Calculated properties

- antifluorite Rb2O, at 1 gigapascals: evGW@r2SCAN theoretical energy band gap 3.65 eV
- CS2 (No. 64), at 2 gigapascals: GW (G0W0@r2SCAN) theoretical energy band gap 4.92 eV
- BaLa2Ir (No. 166): HSE06 theoretical energy band gap 0.00 eV
- RuAl2 (No. 139), under uniaxial strain of +1% in the [001] direction: r2SCAN theoretical energy band gap 0.00 eV [lab value: unstrained RuAl2 (Fddd): band gap = 0.3 eV (polycrystal, 95% dense, Arrhenius fit of resistivity above 500 K)]
- Zn5SeTe4 (No. 82): WC theoretical energy band gap 1.16 eV
- CrPt12Zn3 (No. 123), biaxially strained by -0.5% in the (001) plane: HSE06 theoretical energy band gap 0.00 eV
- Fe10CoPd (No. 12), under uniaxial strain of +2% in the [010] direction: r2SCAN theoretical energy band gap 0.00 eV
- HfTi5Sn4 (No. 83), biaxially strained by +1.5% in the (001) plane: revTPSS theoretical energy band gap 0.00 eV
- MgMn2Hg2Te5 (No. 8), FM ordering: HSE06 theoretical energy band gap 1.18 eV
- RbAgSiCl6 (P312), at 2 GPa: LDA theoretical energy band gap 2.41 eV
- TaS2 (No. 166), under uniaxial strain of -2% in the [11-20] direction: HSE03 theoretical energy band gap 0.00 eV
- ScMnO3 (No. 14): r2SCAN (remark: not the ground state) theoretical energy band gap 0.50 eV